First-principles data

Crystal	Space group	Case	observed	Theory	Result
CdI2-type stannic selenide	-	uniaxial [1-100] strain of +0.5%	unstrained SnSe2 (P-3m1): smallest direct gap = 1.62 eV (optical measurement)	GW (G0W0@PBE)	computed lowest direct bandgap 1.274 eV
In2Al2AsSb3	Pmm2, #25	ε_biax = -1.6% in the (100) plane	-	PET-OMAD-S (machine-learned potential)	energy relative to the unstrained structure 4.718 meV atom⁻¹; direction-averaged in-plane stress σip (positive for tension) -1.559 GPa